MgZr4Ag intermetallic (space group #123) by DFT-PBEsol => bulk modulus B0 74 GPa
silver indium chloride (AgInCl4) (space group #82), P = 3 GPa by DFT-HSE06 (remark: without LO-TO splitting) => highest optical phonon frequency at Γ 326 1/cm
NaCaBN2 (space group #119) by EV93 (remark: doubtful) => direction-averaged hole mass mh (harmonic mean) 4.472 m_0
ZrV2CN2 (space group Imm2), on the lattice of ZrNb2CN2 by DFT-r2SCAN => mean density of states in a window of roughly ±0.2 eV centred on EF 0.716 states/eV per atom, free-carrier plasma energy averaged over all directions 4.131 eV, (ρλ)_avg over directions 9.840 10⁻¹⁶ Ω m²
AlB3SbAs3 (space group #6) by TASK => computed E_gap 1.03 eV
In5Ga2P5As2 (space group #160), P = 3 GPa by DFT-PBEsol => cell volume per atom 23.6 Å³/atom
ordered Ti0.5Zr0.5B (space group #38) by DFT (LDA) => mean density of states in a window of roughly ±0.2 eV centred on EF 0.729 states/eV per atom, average vF 3.061 10⁵ m/s
CuZn5 (space group R32) by DFT-PBEsol => bulk modulus B0 111 GPa
SrMgTi2SnO8 (space group Cm) by DFT-PBEsol (remark: doubtful) => CBM effective mass 2.05 m_0
BiAsSe3 (space group #160), P = 3 GPa by rVV10 => lowest zone-center optical phonon frequency (negative if imaginary) 50.02 1/cm
beryllium cadmium oxide (BeCdO2) (space group #122), P = 6 GPa by DFT-PBEsol => cell volume per atom 10.0 Å³/atom
TiZr2S3Se3 (space group #156) by MACE-MPA-0+D3(BJ) (machine-learned potential) => GH 21.54 GPa, Hill-averaged Young's modulus 55.21 GPa, single-crystal elastic constant C11 128.9 GPa, single-crystal elastic constant C12 28.98 GPa, single-crystal elastic constant C13 14.83 GPa, single-crystal elastic constant C33 48.79 GPa
VTa3CN3 (space group #156) by DFT-r2SCAN => cell volume per atom 10.4 Å³/atom
CsCl-type LuHg (space group #221) by DFT-PBEsol => cell volume per atom 23.2 Å³/atom [experiment: volume 23.46 Å³/atom (diffraction)]
InAlP2 (space group P-4m2) by SevenNet-0 (machine-learned potential) => lowest zone-center optical phonon frequency (negative if imaginary) 60.08 1/cm
Sc3IrIn2Al3 (space group P-62m) by DFT-PBEsol => bulk modulus B0 94 GPa
BaLa (space group P-6m2), on the lattice of BaSr by DFT-HSE06 => mean density of states in a window of roughly ±0.2 eV centred on EF 2.191 states/eV per atom, average vF 1.994 10⁵ m/s
Ti2RhCuAl2 intermetallic (space group #187) by DFT-r2SCAN => density 5.988 g/cm^3, average nearest-neighbor distance 2.536 Å, unit-cell parameter a 4.362 Å, c lattice constant 5.320 Å, average nearest-neighbor distance at the 11-coordinate Rh site 2.713 Å
hexagonal Be3N2 by DFT-r2SCAN (remark: without LO-TO splitting) => highest optical phonon frequency at Γ 1124 1/cm
In3Ga2AsSb4 (space group R3m) by DFT (LDA) => cell volume per atom 30.1 Å³/atom
V3Mo2 (space group R-3m), -2.25% uniaxial strain along [0001] by PET-OMat-S (machine-learned potential) (remark: without LO-TO splitting) => highest optical phonon frequency at Γ 262 1/cm
V3Mn intermetallic (space group #123) by DFT-HSE06 => formation energy per atom 0.20 eV per atom
NaGeAs (space group #186) by DFT-HSE06 => formation energy per atom -0.32 eV per atom
ordered MoS0.5SeTe0.5 (space group #156) by rVV10 => mean density of states in a window of roughly ±0.2 eV centred on EF 0.490 states/eV per atom